2H-MoSSe (space group P63mc), +1% biaxial strain in the (0001) plane
functional: PET-MAD-S 1.6+D3(BJ) (machine-learned potential)
strain energy Es: 2.603 meV per atom
mean in-plane stress σ∥ (positive = tensile): 2.136 GPa

galena (lead(II) sulfide) (space group Fm-3m, No. 225)
functional: DFT-LDA
G_VRH: 34.89 GPa
Hill Young's modulus EH: 88.81 GPa
elastic modulus C11: 163.4 GPa
elastic modulus C12: 15.95 GPa
elastic modulus C44: 20.03 GPa
VRH Poisson's ratio: 0.273
observed: shear modulus = 32.6 GPa (galena, isotropic mean value for mineral), Young's modulus = 84 GPa (cubic, 293 K, polycrystal average from single-crystal data), C11 = 126.1 GPa (rock salt, 300 K), C12 = 28.9 GPa (galena, 298 K), C44 = 23 GPa (300 K), Poisson's ratio = 0.27 (295 K, Voigt-Reuss-Hill average of measured elastic constants)

B2 ScRu (space group Pm-3m), -0.5% biaxial strain in the (001) plane
functional: DFT (PBEsol)
mass per unit volume: 7.680 g/cm³
mean nearest-neighbor separation: 2.737 Å
d_min(Sc–first shell): 2.737 Å
maximum distance from Sc to its first-shell neighbors: 2.737 Å
strain along the (001) plane normal: 0.423 %
observed: unstrained ScRu (B2, Pm-3m): density = 7.4 g/cm³

TiSiC2 (space group P3m1, No. 156), +2% uniaxial strain along [1-100], other dimensions held
functional: MACE-MPA-0 (machine-learned potential)
strain energy Es: 4.096 meV per atom
applied uniaxial stress (σ > 0 for tension): 5.583 GPa

3R-cuprous aluminate
functional: PET-OMat-S+D3(BJ) (machine-learned potential)
orientation-averaged phonon thermal conductivity at 300 K: 56.48 W/m·K
300 K lattice thermal conductivity (LTC) transverse to the c axis: 51.14 W/m·K
lattice contribution to the c-axis thermal conductivity at 300 K: 67.16 W/m·K
average κL at 300 K (isotopically pure): 57.22 W/m·K
observed: thermal conductivity = 3.5 W/(m K) (delafossite, 298 K, bulk material), thermal conductivity = 3.5 W/(m K) (delafossite, 298 K)

MoZrSi2 (space group R-3m, No. 166)
functional: PBEsol+SOC
remark: doubtful: it includes the strain energy of another functional's geometry
formation energy: -0.3 eV atom⁻¹

cubic cadmium selenide (space group F-43m, No. 216)
functional: GW (G₀W₀@PBE)
calculated band gap: 1.3 eV
observed: band gap = 1.7 eV (sphalerite, 300 K, direct)

Ge2SiC (space group P-4m2, No. 115), -3% uniaxial strain along [001]
functional: r2SCAN meta-GGA
a-axis length: 3.600 Å
unit cell dimension c: 4.992 Å
mass per unit volume: 4.756 g/cm³
mean nearest-neighbor separation: 2.142 Å
d_min(Si–first shell): 2.305 Å
maximum distance from Si to its first-shell neighbors: 2.305 Å

body-centered cubic vanadium
functional: DFT (PBEsol)
remark: doubtful
λep: 1.678
observed: electron–phonon coupling constant = 0.6 (empirical, from tunnelling or Tc measurements)

HfNbAl6 (space group Cmmm)
functional: PET-OMAD-S (machine-learned potential)
average volume per atom: 16 A^3/atom

zinc-blende aluminum arsenide, -0.75% biaxial strain in the (001) plane
functional: GW (G₀W₀@PBE)
calculated band gap: 2.0 eV
observed: unstrained AlAs (F-43m): band gap = 2.16 eV

WC-type molybdenum phosphide, at 4 GPa
functional: DFT (PBEsol)
relative volume change: -1.641 %